[rVV10] BNH2 (P43212), at 0.5 GPa (remark: without LO-TO splitting): highest zone-center phonon = 3475 cm-1 [experimental value: BNH2 (P43212) at ambient pressure: highest zone-centre phonon = 3442 cm⁻¹ (105 K, ATR infrared spectroscopy)]
[PET-MAD-S 1.6 (machine-learned potential)] rhombohedral GaPdCaGe (R3m, No. 160): elastic constant C44 = 26.40 GPa, Poisson's ratio (Hill average) = 0.340, longitudinal speed of sound in a polycrystal = 4.216 km/s, transverse speed of sound in a polycrystal = 2.077 km/s, elastic Debye temperature = 252.7 K
[HSE06 hybrid DFT] tetragonal PtCo3Fe3Mn (P4mm, No. 99), -2% biaxial strain in the (001) plane (remark: not the ground state; doubtful): volume = 12.8 Å³/atom
[DFT (PBEsol)] trigonal Al2CuNi3 (P3m1, No. 156), -1.2% biaxial strain in the (11-20) plane: density of states within about 0.2 eV of the Fermi level = 0.685 states/eV per atom, energy relative to the unstrained cell = 3.148 meV/atom, mean in-plane stress, positive in tension = -3.587 GPa